First-principles data

| Crystal | Symmetry | lab value | Functional | Result |
|---|---|---|---|---|
| Sc2NiCuC | P4/mmm | - | r²SCAN | first-neighbor distance r(Ni–C) 1.81 Å; first-neighbor distance r(Sc–C) 2.26 Å; first-neighbor distance r(Sc–Cu) 2.89 Å |
| BaCu5P3 | Cmcm | - | r²SCAN | volume 15.6 Å3/atom |
| Ca3Pt4As4 | Pmmm | - | r²SCAN | wavelength of the reflectance dip 420 nm; reflectance at the dip 35 % |
| ThCr2Si2-type NdCo2Si2 | - | - | r²SCAN | DOS(E_F) 0.47 per eV per atom |
| Rh6Sn5B2 | P-62m | volume = 15.92 Å³/atom (diffraction) | r²SCAN | volume 16.2 Å3/atom |
| Zr2Ni3AuAl2 | P3m1 | - | r²SCAN | real part ε_1 of the complex permittivity for 633 nm light 13; imaginary part of the dielectric constant at a wavelength of 633 nm 14 |
| Y2Mg3Cu | P63/mmc | - | r²SCAN | V_zz at the Y nucleus 1.44 ×10²¹ V/m²; EFG asymmetry parameter η at the Y site 0.00; V_zz at the Mg nucleus 0.45 ×10²¹ V/m²; EFG asymmetry parameter η at the Mg site 0.23; abs(C_Q) for Mg 2.16 MHz; frequency of the uppermost Mg NQR line 0.642 MHz |
| La4Rh2Pd5 | P2/m | - | r²SCAN | first-neighbor distance r(Rh–Rh) 2.70 Å; first-neighbor distance r(Pd–Pd) 2.74 Å; first-neighbor distance r(Rh–Pd) 2.76 Å; first-neighbor distance r(La–Rh) 2.86 Å; first-neighbor distance r(La–Pd) 2.92 Å |
| carbon dioxide (CO2) | R-3c | - | r2SCAN+rVV10 | in-plane (ab) hole effective mass 9.0 mₑ; c-axis hole effective mass 7.9 mₑ |
| Ni2RhS4 | Imma | - | r²SCAN | elastic tensor component C11 154 GPa; elastic tensor component C12 69.5 GPa; elastic tensor component C13 57.3 GPa; elastic tensor component C22 166 GPa; elastic tensor component C23 58.6 GPa; elastic tensor component C33 167 GPa |
| Ti3MoZn2 | Cmmm | - | r²SCAN | DOS(E_F) 0.96 per eV per atom |
| Ag5SbS4 | Cmc21 | - | r²SCAN | E(VB) − E(VB−1) 0.03 eV |
| MgZnMnO4 | Imma | - | r2SCAN+U | elastic tensor component C11 330 GPa; elastic tensor component C12 81.8 GPa; elastic tensor component C13 122 GPa; elastic tensor component C22 261 GPa; elastic tensor component C23 139 GPa; elastic tensor component C33 244 GPa |
| CaCeInCl6 | P-31c | - | HSE06 | calculated band gap 4.39 eV |
| PtSe | P4_2/m | - | r²SCAN | E(VB) − E(VB−1) 0.00 eV |
| delafossite PdRhO2 | - | - | r²SCAN | average Bader volume of Pd 18.1 Å³; average Bader volume of Rh 11.4 Å³; average Bader volume of O 9.3 Å³ |
| elpasolite K2NaCrF6 | - | - | r2SCAN + SOC | Cr orbital magnetic moment (spin quantization axis along a) -0.025 μB |
| Ti5ZnSn3 | P6_3/mcm | - | r²SCAN | volume 18.0 Å3/atom |
| ZrNbCu2Ge4 | P4mm | - | r²SCAN | reflectivity (450 nm) 53 %; reflectivity (550 nm) 54 %; reflectivity (633 nm) 59 %; reflectivity (650 nm) 60 % |
| Ba2Ta2TeO10 | Pbca | - | r²SCAN | elastic tensor component C44 35.4 GPa; elastic tensor component C55 72.3 GPa; elastic tensor component C66 41.8 GPa |
| Cs6CdS4 | P6_3mc | - | r2SCAN+rVV10 | volume 37.5 Å3/atom |
| CH9Cl2N5 | P2_1/c | - | r2SCAN+rVV10 | energy above the ground-state hull 188 meV per atom; cohesive energy E_c 3.60 eV per atom; ρ_calc 1.63 g/cc |
| K5AmTaP4 | Cc | - | r2SCAN+rVV10 | magnetic moment 0.64 Bohr magnetons per atom |
| BaCaBiH | P4/nmm | - | r2SCAN+rVV10 | average QTAIM charge of Ba 1.38 e; average QTAIM charge of Ca 1.31 e; average QTAIM charge of Bi -1.95 e; average QTAIM charge of H -0.73 e |